Simulation summary

Q: What does DFT-r2SCAN give for KLaTcO4 in C2/m?
A: The ΔHf is -2.51 eV/atom.

Q: What does DFT-r2SCAN give for MgMnSe2 in P2221?
A: The magnetic moment is 0.00 Bohr magnetons per atom.

Q: What does DFT-r2SCAN give for Cs2HgSn in C2?
A: The volumetric mass density is 4.93 g/cc, the energy relative to competing phases is 33 meV/atom and the crystal binding energy relative to isolated atoms is 1.59 eV/atom.

Task: estimate the DFT-HSE06 result for Rb2DyCuSe3 in R-3m (remark: 4f levels left out).
Answer: calculated band-gap energy 1.50 eV

Task: estimate the DFT-r2SCAN result for Fe2Hg3Se2 in I4/mmm.
Answer: magnetic moment 0.00 Bohr magnetons per atom

Task: estimate the r²SCAN+rVV10 result for ScHfTaO6 in P42nm.
Answer: magnetic moment 0.00 Bohr magnetons per atom

Experiment gives BiVO4 (pucherite, Pbcn) a density of 6.69 g/cm³.
Q: What does DFT-r2SCAN give for tetragonal scheelite BVO?
A: The volumetric mass density is 7.06 g/cc, the energy relative to competing phases is -62 meV/atom and the crystal binding energy relative to isolated atoms is 5.17 eV/atom.

Q: What does DFT-r2SCAN give for ScCo2Zn in Fm-3m?
A: The largest atomic magnetic moment is 1.08 μ_B, the spontaneous magnetization is 0.00 T, the magnitude of the spin polarisation P at the Fermi energy is 0.0 % and the energy of the lowest non-ferromagnetic order relative to the ferromagnetic state is -62 meV per magnetic atom.

Q: What does DFT-HSE06 give for Cs2AgScF6 in Fm-3m?
A: The calculated minimum direct band gap is 5.97 eV.

Q: What does DFT-PBE give for KBaVSe4 in P21/m?
A: The volumetric mass density is 3.91 g/cc, the energy relative to competing phases is -51 meV/atom and the crystal binding energy relative to isolated atoms is 3.91 eV/atom.

Task: estimate the r²SCAN+U result for Li2CrVO4 in R-3m.
Answer: ΔHf -2.44 eV/atom

Task: estimate the DFT-r2SCAN result for BeGaAsTe in P1.
Answer: ΔHf -0.44 eV/atom

Task: estimate the r²SCAN+rVV10 result for K7Si3C32F21 in P1.
Answer: bulk modulus 63 GPa

Task: estimate the r²SCAN+rVV10 result for Na4Cu3Cr6Se12 in P1.
Answer: ΔHf -0.79 eV/atom

Task: estimate the r²SCAN+rVV10 result for alpha-chromium tetrafluoride (remark: the crystal is unstable).
Answer: energy cost of F2 loss 2.18 eV per molecule

Q: What does DFT-r2SCAN give for YCoGa in Pnma (NSP calculation)?
A: The shear modulus of elasticity is 27 GPa and the Young's modulus E is 75 GPa.

Task: estimate the DFT-r2SCAN result for EuZrNbB6 in P6mm.
Answer: mean atomic volume 10.6 Å^3/atom

Task: estimate the DFT-r2SCAN result for Ti3Te in Pm-3n.
Answer: magnetic moment 0.35 Bohr magnetons per atom

Task: estimate the DFT-r2SCAN result for V6PdSi in Pm-3.
Answer: largest atomic magnetic moment 0.29 μ_B, spontaneous magnetization 0.27 T, magnitude of the spin polarisation P at the Fermi energy 34 % and energy of the lowest non-ferromagnetic order relative to the ferromagnetic state 3.6 meV per magnetic atom

Q: What does r²SCAN+U give for Li2AlMoO4 in P2/c?
A: The ΔHf is -2.54 eV/atom.

Task: estimate the DFT-HSE06 result for KNaCaSn in P-3m1.
Answer: calculated band-gap energy 0.18 eV

Q: What does r²SCAN linear response, Monte Carlo give for V2(PO4)N in Fdd2 (transition: Néel)?
A: The T_N (linear response) is 393 K.

Task: estimate the r²SCAN+D4 result for NbBr2Cl2 in Cm.
Answer: energy relative to competing phases 16 meV/atom

Task: estimate the r²SCAN+rVV10 result for TiSeI in Pmmn (NSP calculation).
Answer: volumetric mass density 5.35 g/cc, crystal binding energy relative to isolated atoms 4.17 eV/atom and D(EF) 0.565 per eV per atom

Q: What does r²SCAN+rVV10 give for CuS2 in C2?
A: The magnetic moment is 0.00 Bohr magnetons per atom.

Q: What does DFT-PBE give for TiBF in Cmcm?
A: The volumetric mass density is 4.49 g/cc, the energy relative to competing phases is 337 meV/atom, the crystal binding energy relative to isolated atoms is 5.92 eV/atom and the D(EF) is 0.27 per eV per atom.

Task: estimate the a study of an altermagnet's splitting in HSE06 (with r²SCAN+U+rVV10's k-mesh correction) result for CsMo2I2Br5 in I41/amd.
Answer: average altermagnetic spin splitting (HSE06) 0.046 eV

Q: What does DFT-PBE give for ScCoGe2 in Immm?
A: The volumetric mass density is 6.35 g/cc, the energy relative to competing phases is 11 meV/atom, the crystal binding energy relative to isolated atoms is 4.72 eV/atom and the D(EF) is 0.39 per eV per atom.

Task: estimate the vdW-DF3-opt2 result for ZnSiTe3 in C222.
Answer: mean atomic volume 30.8 Å^3/atom

Measurements on BaFeO3 (Pm-3m) find a saturation moment per atom of 0.7 μB (cubic perovskite, powder, in a saturating field, magnetisation).
Task: estimate the DFT-PBE result for cubic BaFeO3 in Pm-3m.
Answer: largest atomic magnetic moment 2.83 μ_B, spontaneous magnetization 0.69 T, magnitude of the spin polarisation P at the Fermi energy 14 % and energy of the lowest non-ferromagnetic order relative to the ferromagnetic state 44 meV per magnetic atom

Task: estimate the DFT-r2SCAN result for LiNbVF6 in P42nm.
Answer: volumetric mass density 4.21 g/cc, energy relative to competing phases 98 meV/atom and crystal binding energy relative to isolated atoms 5.04 eV/atom

Task: estimate the DFT-r2SCAN result for Sr2Mn2AgAs3 in P3m1.
Answer: mean atomic volume 24.2 Å^3/atom